When ordered Si0.375Ge0.625 [R3m, rhombohedral] (+3% (0001) biaxial strain, out-of-plane dimension fixed) is calculated with v2-sregTM, the computed smallest direct gap is 0.256 eV.

We ran HSE on Mg3CdZn2Te6 [Cm, monoclinic] and found that its computed band gap is 2.44 eV.

When Cs2SF2Br4 [I4/mmm, tetragonal] is calculated with PET-MAD-S 1.6 (machine-learned potential), the formation energy is -1.46 eV per atom.

We ran HSE on Ni2AuCuIn2 [P-6m2, hexagonal] and found that its volume is 15.7 Å³ per atom.

We ran MACE-MPA-0 (machine-learned potential) on Cd2GeSe4 [I-42m, tetragonal] and found that its elastic Debye temperature is 165.7 K.

We ran SevenNet-0 (machine-learned potential) on CrAs [I4_1md, tetragonal] and found that its volume is 16.1 Å³ per atom. When CrAs (Pnma) is measured, the volume is 15.57 Å³/atom (diffraction).

When Zr2Ir2SnAl [P-6m2, hexagonal] is calculated with PET-OMAD-S (machine-learned potential), the shear modulus (Hill average) is 37.49 GPa, the Young's modulus (Hill average) is 104.4 GPa, the elastic constant C11 is 270.7 GPa, the elastic constant C12 is 171.8 GPa, the elastic constant C13 is 122.8 GPa and the elastic constant C33 is 165.4 GPa.

When SrTi2O4 [Cmcm, orthorhombic] is calculated with GGA-PBEsol, the volume is 11.1 Å³ per atom.

We ran optB88-vdW on Nb3Ru3Ga2 [R3m, rhombohedral] (remark: doubtful: it includes the strain energy of another functional's geometry) and found that its formation energy is -0.27 eV per atom.

When V2Pt3S5Se5 [P3m1, trigonal] is calculated with r2SCAN+D3(BJ), the volume is 19.7 Å³ per atom.

We ran HSE on MgIn2Se2Te2 [C2, monoclinic] (under biaxial strain of -3.6% in the (001) plane) and found that its lattice constant a is 8.266 Å, its lattice constant b is 11.59 Å, its lattice constant c is 6.129 Å, its density is 5.071 g/cm³, its mean distance to the nearest neighbour is 2.628 Å and its shortest distance from Se to its first shell of neighbours is 2.563 Å.

When Ca2FeO3Br [P4/nmm] is calculated with r²SCAN (remark: not the ground state; doubtful: it includes the strain energy of another functional's geometry), the formation energy is -2.50 eV per atom.

When SbInO3 [Cm, monoclinic] is calculated with HSE, the computed smallest direct gap is 4.970 eV and the median energy of the optical transitions is 8.651 eV.

We ran MACE-MPA-0 (machine-learned potential) on KAuSe [P4/nmm, tetragonal] and found that its lowest optical phonon at the zone centre (negative if imaginary) is -42.36 cm⁻¹.

When W2RuCu [P4/mmm, tetragonal] is calculated with PET-OMat-S (machine-learned potential), the bulk modulus is 241 GPa.

We ran vdW-DF3-opt1 on W3Se3S2Te [Cm, monoclinic] ([100], [010] shear strain component = +6.75%) and found that its hole mass (harmonic mean over directions) is 0.900 m_e.

When ordered InP0.5As0.375Sb0.125 [P3m1, trigonal] is calculated with MACE-MPA-0 (machine-learned potential), the lowest optical phonon at the zone centre (negative if imaginary) is 21.47 cm⁻¹.

We ran GGA-PBEsol on ordered La2Ni3AuSi0.5Ge3.5 [I-42m, tetragonal] (under biaxial strain of +1% in the (001) plane) and found that its volume is 17.5 Å³ per atom.

We ran GLLB-SC on CaC2 [I4/mmm] (-3.6% biaxial strain in the (110) plane, other dimensions held) and found that its hole mass (harmonic mean over directions) is 2.081 m_e.

We ran GGA-PBEsol on NaZnAs [P6_3/mmc, hexagonal] and found that its volume is 21.5 Å³ per atom.

When PtCu3 [Pm-3m] is calculated with WC (remark: doubtful), the mean Fermi velocity is 4.979 10⁵ m/s.

When AlSiO3 [P-31m, trigonal] (under biaxial strain of +1% in the (0001) plane) is calculated with GLLB-SC, the electron effective mass is 2.47 electron masses.

When Sr6AlInO2 [Fm-3m] (-1.5% biaxial strain in the (001) plane) is calculated with GGA-PBEsol, the density of states within about 0.2 eV of the Fermi level is 0.939 states/eV per atom, the energy relative to the unstrained cell is 1.571 meV/atom and the mean in-plane stress, positive in tension is -0.742 GPa.

When Ca2BiI [R-3m, rhombohedral] is calculated with HSE, the computed band gap is 1.74 eV.